DFT results

We ran PBEsol on CaPd2As2 [I4/mmm] (+1% biaxial strain in the (001) plane) and found that its strain normal to the (001) plane is -1.115 %. We ran PBEsol on WTiO4 [Cmmm] (at 5 GPa) and found that its volume is 10.6 Å³/atom. We ran PBEsol on WZ InP (-2% isotropic strain within the (0001) plane) and found that its lattice constant a is 4.060 Å, its lattice constant c is 6.879 Å, its density is 4.932 g/cm³, its mean distance to the nearest neighbour is 2.512 Å, its shortest distance from In to its first shell of neighbours is 2.512 Å and its longest distance from In to its first shell of neighbours is 2.537 Å. When InP (P63mc) is measured, a = 4.142, c = 6.801 Å (nanostructure, X-ray diffraction). When unstrained InP (cubic, F-43m) is measured, the density is 4.79 g/cm³. We ran PBE on tetragonal K2TaNbO6 [P4/mmm, No. 123] (ε = +2.4% along [001], all other strain components zero) and found that its lowest optical phonon at the zone centre (negative if imaginary) is -279.1 cm⁻¹. We ran PBEsol on monoclinic In3Cu5O4 [Cm, No. 8] (remark: doubtful) and found that its density of states within about 0.4 eV of the Fermi level is 0.200 states/eV per atom. We ran MACE-MPA-0+D3(BJ) (machine-learned potential) on trigonal Al4Se3S [P3m1, No. 156] (-3% isotropic strain within the (0001) plane) and found that its energy relative to the unstrained cell is 18.58 meV/atom and its mean in-plane stress, positive in tension is -4.387 GPa. When a sheet of CrSiTe3 (+1% biaxial strain in its plane) is calculated with PBE, the electron affinity is 4.45 eV. We ran PW91 on monoclinic NaLiTiCoO4 [Cm, No. 8] and found that its net moment is 0.38 μB/atom.